Calculated properties

rhombohedral Al5NP4 (#160) by GGA-PBE → calculated band gap 0.6 eV
monoclinic SiO2 (silicon(IV) oxide) (#9), +3% [010] uniaxial strain by RPBE → calculated band gap 5.6 eV; vs experiment: unstrained SiO2 (quartz, P3121): band gap 9.0 eV (approximate)
Br6SnZn, free-standing 2D crystal, +1% in-plane biaxial strain by RPBE+D3 → calculated band gap 2.0 eV
hexagonal BaPbSe6V2 (#187), P = 2 GPa by GGA-PBEsol → calculated band gap 0.0 eV
monoclinic ordered BaSc2Hf0.5Zr0.5O6 (#6) by HSE03 → calculated band gap 4.8 eV
trigonal HfN2W (#164), (10-10)-plane biaxial strain: +1% by r²SCAN+rVV10 → calculated band gap 0.0 eV
monoclinic ordered In0.75Ga0.125Al0.125N (#6) by LDA → calculated band gap 0.0 eV
trigonal LaYO3 (lanthanum yttriate) (#156) by rSCAN → calculated band gap 4.5 eV
TaVW2 (Pmmm), on the lattice of TaTiW2 by SCAN → calculated band gap 0.0 eV
trigonal SSeZr (#156) by LDA → calculated band gap 0.3 eV; vs experiment: SSeZr (alloy, P-3m1): band gap 1.32 eV (optical absorption)
cubic Cu2Se (dicopper selenide) (#224) by GW (G0W0 from PBE) → calculated band gap 2.2 eV; vs experiment: Cu2Se (phase not stated): band gap 1.2 eV (298 K, direct)
monoclinic ordered Hf0.5Ti0.5O2 (#8), +2% [010] uniaxial strain by r²SCAN → calculated band gap 3.4 eV; vs experiment: Hf0.5Ti0.5O2 (orthorhombic, Pbcn): optical gap 3.42 eV (film, annealed, indirect allowed transition, XPS Hf:Ti 0.38:0.62, optical absorption)
ε-cobalt monosilicide, (001)-plane biaxial strain: +3.6% by SCAN → calculated band gap 0.0 eV
monoclinic CoMn2Ni (#12), P = 7.5 GPa by WC → calculated band gap 0.0 eV
3C-carborundum by MS2 → calculated band gap 1.7 eV; vs experiment: band gap 2.3 eV (β, sphalerite, 298 K)
rhombohedral elemental antimony (#166), +1.2% [0001] uniaxial strain by GGA-PBEsol → calculated band gap 0.0 eV; vs experiment: unstrained Sb (amorphous): band gap 0.1 eV
Hg2AsBr (R-3m) by GGA-PBE → calculated band gap 0.0 eV
KSbS2 (C2/c), +1.12% shear strain between [001] and [010] by HSE06@PBE → calculated band gap 2.3 eV; vs experiment: unstrained KSbS2 (C2/c): band gap 1.67 eV (polycrystal, 300 K, database entry flagged as not calculated)
trigonal AuC4IrRb4 (#164) by optB88-vdW → calculated band gap 0.6 eV
HfNbB4 (P6/mmm) by LAK → calculated band gap 0.0 eV
monoclinic AlAs6Ga5 (#8) by mBJ → calculated band gap 1.5 eV
trigonal Al2Ga3N6Sc (#156), P = 2 GPa by HSE03 → calculated band gap 3.6 eV
SrMgPt6O8 (Pm-3), on the lattice of CaMgPt6O8 by TPSS → calculated band gap 0.0 eV
orthorhombic NiPtSi2 (#31), -0.5% [010] uniaxial strain by LAK → calculated band gap 0.0 eV